When the (110) surface plane of orthorhombic tridymite (silicon(IV) oxide) in C222<sub>1</sub> (slab thickness = 13.1 Å) is calculated with PBEsol+D3(BJ), the ionization potential is 6.96 eV. In experiments on SiO2 (amorphous), the ionisation energy is 9.4 eV.

We ran PBE0@PBE on the (11-20) surface plane of gallium mononitride (GaN) (slab thickness = 4.8 Å) and found that its ionization potential is 6.84 eV. Measurements on GaN (P63mc) find an ionisation energy of 7.5 eV (p-type; sum of electron affinity and band gap).

When the (110) surface of chalcopyrite MgSiN2 in I-42d (8.1 Å film) is calculated with PBEsol, the ionization potential is 5.35 eV.

When a sheet of HfSSe in P3m1 (thickness of 5 layers) is calculated with PBE (remark: doubtful), the ionization potential is 6.01 eV.

We ran PBEsol on ordered Ga<sub>0.5</sub>Al<sub>0.5</sub>N(11-20) surface in R3m (slab thickness = 6.3 Å) and found that its ionization potential is 5.81 eV.

When a (110) film of ScN (about 10 Å thick) is calculated with LDA, the ionization potential is 3.67 eV.

We ran PBEsol on a (100) film of tin(IV) oxide (SnO<sub>2</sub>) (thickness ≈ 12 Å) and found that its ionization potential is 8.07 eV.

We ran PBE on InGa<sub>2</sub>AsSb<sub>2</sub>(11-20) surface in P3m1 (slab thickness = 4.4 Å) and found that its ionization potential is 4.99 eV.

We ran HSE06@PBE on the (010) surface of ZnGeN2 in P21/c (9.6 Å film) and found that its ionization potential is 6.82 eV.

When the (100) surface plane of caesium lead bromide (CsPbBr<sub>3</sub>) in I4/mcm (slab thickness = 12.2 Å) is calculated with PBEsol, the ionization potential is 5.83 eV. In experiments on CsPbBr3 (Pnma), the ionisation energy is 5.8 eV (film).

We ran HSE06@PBE on the (100) surface of ZrO2 in P42/nmc (7.2 Å film) and found that its ionization potential is 7.08 eV.

We ran PBEsol on 4H-germanium(0001) surface (13.2 Å film with H-terminated surfaces) and found that its ionization potential is 4.28 eV.

We ran LDA on the (11-20) surface of CuPt-ordered InGaAs2 in R3m (6.3 Å film) and found that its ionization potential is 5.04 eV.

We ran HSEsol on ordered Sn<sub>0.5</sub>Ge<sub>0.25</sub>Si<sub>0.25</sub>(11-20) surface in R3m (8.6 Å film with H-terminated surfaces) and found that its ionization potential is 4.92 eV.

When a sheet of Si<sub>2</sub>Ge<sub>2</sub>H (Cl substitution at the outermost H sites) is calculated with PBE, the ionization potential is 5.86 eV.

When orthorhombic calcium dichloride(010) surface in Pnnm (slab thickness = 6.5 Å) is calculated with PBE, the ionization potential is 7.80 eV.

We ran PBE+D4 on a sheet of diantimony triselenide (Sb<sub>2</sub>Se<sub>3</sub>) in Pnma (thickness of 2 layers) and found that its ionization potential is 4.95 eV. Measurements on Sb2Se3 (orthorhombic, Pbnm setting, Pnma) find an ionisation energy of 5.13 eV ((100) face, XPS valence band edge and secondary electron cut-off).

When a sheet of germanium(II) sulfide (GeS) is calculated with revPBE, the ionization potential is 5.13 eV.

When the (010) surface of SnSi5 in Imm2 (5.9 Å film, hydrogen-capped) is calculated with LAK, the ionization potential is 4.55 eV.

When the (100) surface of VNbO4 in Imm2 (4.0 Å film) is calculated with optB88-vdW, the ionization potential is 4.29 eV.

When ordered MgS<sub>0.5</sub>Se<sub>0.5</sub>(11-20) surface in R3m (slab thickness = 8.3 Å) is calculated with PBE, the ionization potential is 6.23 eV.

When the (001) surface of ZnSnO3 in C2/m (7.7 Å film) is calculated with PBE, the ionization potential is 7.68 eV.

When a sheet of HfPtSSe<sub>3</sub> in Cm (thickness of 4 layers) is calculated with r2SCAN (remark: doubtful), the ionization potential is 5.43 eV.

We ran PBEsol on chalcopyrite cadmium silicon diarsenide(110) surface (slab thickness = 4.2 Å) and found that its ionization potential is 5.41 eV.

We ran HSE06 on a sheet of InSb<sub>2</sub>Se<sub>4</sub>Br and found that its ionization potential is 5.96 eV.

We ran PBEsol+D3(BJ) on ordered Cd<sub>0.5</sub>Zn<sub>0.5</sub>S(11-20) surface in P3m1 (slab thickness = 7.9 Å) and found that its ionization potential is 6.26 eV.

When β-trigermanium tetranitride(0001) surface in P6<sub>3</sub>/m (slab thickness = 7.8 Å) is calculated with HSE06, the ionization potential is 6.75 eV.

We ran HSE06@PBE on a sheet of Hf<sub>2</sub>ZrS<sub>6</sub> in C2/m (thickness 1 layer) and found that its ionization potential is 6.90 eV.

We ran PBE on InGaPAs(11-20) surface in R3m (slab thickness = 8.3 Å) and found that its ionization potential is 5.12 eV.

When zinc-blende Si<sub>0.5</sub>Ge<sub>0.5</sub>(110) surface (15.9 Å film with H-terminated surfaces) is calculated with r2SCAN, the ionization potential is 4.55 eV.

When the neutral nitrogen vacancy (V<sub>N</sub>) in a sheet of aluminium nitride (AlN) (periodic cell with 32 atoms) is calculated with HSE03, the ionization potential is 2.80 eV.

We ran r2SCAN+D3(BJ) on a sheet of PbHgSe<sub>2</sub> in R3m (thickness of 3 layers) (remark: doubtful) and found that its ionization potential is 6.09 eV.